Computed values

We ran rVV10 on Ga2InP3 (space group I-4m2) (-3.6% uniaxial strain along [100], other dimensions held) and found that its hole eff. mass (directional harmonic avg.) is 0.193 m0.
When Mn2Ni4MgSi (space group R-3m) is calculated with SevenNet-l3i5 (machine-learned potential), the second-order elastic constant C44 is 33.74 GPa.
We ran PBEsol on a two-dimensional (2D) nanosheet of ZnSnTe2 and found that its conduction-band effective mass is 0.30 m0.
When cubic diamond (C) (at 8 GPa) is calculated with PET-MAD-S 1.6 (machine-learned potential), the K0 is 439 GPa. When C (diamond, Fd-3m) at ambient pressure is measured, the bulk modulus is 440 GPa.
We ran PBE on WTiO5 (space group Amm2) (-1.5% biaxial strain in the (010) plane) (remark: doubtful: the cells may differ in a second way, such as a distortion that only some of them made, so their differences needn't come from the stated change) and found that its calculated smallest valence-to-conduction band gap at the same k-point is 1.392 eV.
When trigonal Se (space group P3221) (-1% biaxial strain in the (0001) plane) is calculated with r2SCAN+D3(BJ), the strain energy per atom is 0.937 meV per atom and the average of the two in-plane principal stresses (tension taken as positive) is -0.226 GPa.
We ran PBEsol on 2H-InCuO2 (+1% uniaxial strain along [0001]) and found that its volume is 13.7 Å³/atom. Measurements on unstrained InCuO2 (R-3m) find a volume of 13.60 Å³/atom (diffraction).
We ran rev-vdW-DF2 on Cr2Cu2PAs (space group P4mm) and found that its density of states N(E) averaged over approximately EF ± 0.2 eV is 0.488 states/eV per atom, its spin polarization near the Fermi level is -1.37 % and its largest on-site spin moment is 2.451 Bohr magnetons.
We ran PET-OMat-S (machine-learned potential) on PdCrOSe (space group Pm) (+1.5% uniaxial strain along [100]) (remark: doubtful: it relaxed to a cell whose proportions differ from the given one's by over 8%) and found that its strain energy per atom is 1.123 meV per atom and its uniaxial stress (tension positive) is 1.290 GPa.
We ran PBE on wurtzite ZnS (+2% biaxial strain in the (0001) plane, other dimensions held) and found that its strain energy per atom is 6.919 meV per atom and its average of the two in-plane principal stresses (tension taken as positive) is 3.103 GPa.
We ran r²SCAN on a two-dimensional (2D) nanosheet of WNbS2Te2 and found that its density of states N(E) averaged over approximately EF ± 0.2 eV is 0.566 states/eV per atom.
When SnSiC2 (space group P6_3mc) (P3m1 order with 50% unlike pairs) is calculated with PBE, the E − E(P3m1 order, 25% unlike pairs) is -17.32 meV per atom.
When Li3Mn2Ni5O12 (space group C2) is calculated with PBE+U, the magnetization M is 0.59 Bohr magnetons per atom.
We ran MACE-MPA-0 (machine-learned potential) on Nb5TaN6 (space group C2/m) and found that its volume is 10.9 Å³/atom.
We ran GFN1-xTB (tight binding) on 2H-GaP (+3.6% shear strain between [0001] and [11-20]) and found that its strain energy per atom is 2.930 meV per atom and its shear stress component is 1.162 GPa.
When BN (space group P-6m2) is calculated with LDA, the Voigt–Reuss–Hill shear modulus is 99.80 GPa, the polycrystalline Young's modulus (Hill) is 244.1 GPa, the second-order elastic constant C11 is 935.4 GPa, the second-order elastic constant C12 is 227.7 GPa and the second-order elastic constant C13 is 0.55 GPa. Measurements on BN (cubic, F-43m) find a shear modulus of 405 GPa (polycrystal, 298 K, binderless sintered, grain size 2-12 um). Measurements on BN (phase not stated) find a Young's modulus of 85.5 GPa (ceramic, 298 K, parallel to grain).
We ran vdW-DF-cx on ZnCdTe2 (space group P3m1) and found that its calculated smallest valence-to-conduction band gap at the same k-point is 0.796 eV.
We ran PBE on Zr3O (space group P6_322) and found that its density of states N(E) averaged over approximately EF ± 0.2 eV is 0.715 states/eV per atom and its total-energy difference E − E_R-3c is 5.02 meV per atom.
We ran HSE06@PBE on S (space group P3121) and found that its calculated Eg is 2.70 eV. Experimentally, S (Fddd) has a band gap of 2.65 eV (298 K).
We ran PBEsol on CoRuSi2 (space group P4/mmm) (+1.5% biaxial strain in the (001) plane) and found that its unit cell dimension a is 2.918 Å, its c is 5.474 Å, its crystal density is 7.699 g/cm3, its average nearest-neighbor distance is 2.453 Å, its shortest center-to-vertex distance in the Ru coordination polyhedron is 2.526 Å and its maximum first-shell bond length around ruthenium is 2.918 Å.
When Sc4Se3Te3 (space group C2) is calculated with PBEsol, the calculated smallest valence-to-conduction band gap at the same k-point is 0.715 eV.
When TaTiC2 (space group R3m) is calculated with TPSS, the density of states N(E) averaged over approximately EF ± 0.2 eV is 0.348 states/eV per atom and the ⟨vF⟩ is 5.016 10⁵ m/s.
We ran PBE+D3(BJ) on In3Ga4AlSe8 (space group P3m1) (+2% uniaxial strain along [1-100]) and found that its hole eff. mass (directional harmonic avg.) is 0.169 m0, its strain energy per atom is 2.171 meV per atom and its uniaxial stress (tension positive) is 1.384 GPa.
We ran SevenNet-0 (machine-learned potential) on TaSi2 (space group I4/mmm) and found that its wavenumber of the lowest-lying optical phonon at the Brillouin zone centre (negative if imaginary) is 185.9 cm-1.